Within PBEsol, AgZnPO4 (I-4) (+1.6% biaxial strain in the (001) plane) is found to have a strain energy per atom of 1.036 meV atom⁻¹ and an avg. in-plane stress (+ = tension) of 0.805 GPa.
dicalcium diarsenate (P-1) was studied in r2SCAN, where its lowest q = 0 optical phonon frequency ν_opt (minus sign if imaginary) equals 63.12 cm^-1, its mean high-frequency relative permittivity equals 3.121 and its isotropically averaged refractive index n(λ → ∞) equals 1.766.
Al6P2AsSb3 (P3m1) (on the lattice of Ga6P2AsSb3) was studied in r²SCAN0, where its calculated lowest direct bandgap equals 2.002 eV.
In2SSe2 (C2/m) was studied in PET-MAD-S 1.6 (machine-learned potential), where its lowest q = 0 optical phonon frequency ν_opt (minus sign if imaginary) equals 26.55 cm^-1.
Within LDA, ZrTi2AgN (P4/mmm) (under uniaxial strain of +2% in the [110] direction, other dimensions fixed) is found to have an average DOS within approximately ±0.2 eV of the Fermi level of 0.914 states/eV per atom, a strain energy per atom of 5.553 meV atom⁻¹ and a σ_uniaxial (tensile > 0) of 5.859 GPa.
Within HSE06, Ti2V2Ir (I4/mmm) is found to have a ΔE_f of -0.53 eV per atom.
Within HSE12, TiRuCu4 (F-43m) is found to have a calculated energy band gap of 0.00 eV.
GaAl2P3 (C222) was studied in PBEsol, where its v_t (polycrystal) equals 4.036 km/s and its Debye temperature from elastic constants equals 489.4 K.
Within r2SCAN, RbMgP (P4/nmm) is found to have a V/N of 26.7 Å3/atom.
CdBeSSe (Pmn2_1) (+1.6% biaxial strain parallel to (001)) was studied in DD-r²SCANH, where its calculated energy band gap equals 3.49 eV.
Within HSE06, SrCuTeF (P4/nmm) (under uniaxial strain of +2.4% in the [100] direction, other dimensions fixed) is found to have a calculated energy band gap of 2.40 eV.
Within HSE06, CaYPt4In2 (P-6m2) is found to have a V/N of 20.3 Å3/atom.
V2TaIr (P4_2/mmc) was studied in PBEsol, where its V/N equals 14.5 Å3/atom.
In the lab, unstrained SiO2 (rutile (stishovite), P42/mnm) shows a highest zone-centre phonon of 967 cm⁻¹ (Raman scattering). moganite (SiO2) (C2/c) (-1.5% biaxial strain in the (100) plane) was studied in r2SCAN (remark: without LO-TO splitting), where its highest Γ-point phonon frequency equals 1196 cm^-1.
GdLiO2 (R-3m) was studied in HSE06, where its direction-averaged hole mass m_h (harmonic mean) equals 1.150 mₑ and its maximum spin magnetic moment on a single atom equals 6.938 μB.
Experiment gives unstrained HgSe (F-43m) a highest zone-centre phonon of 133 cm⁻¹ (90 K, Raman scattering). Within BEEF-vdW, zinc-blende HgSe (F-43m) (+2% biaxial strain in the (110) plane, other dimensions held) (remark: without LO-TO splitting) is found to have a highest Γ-point phonon frequency of 95 cm^-1.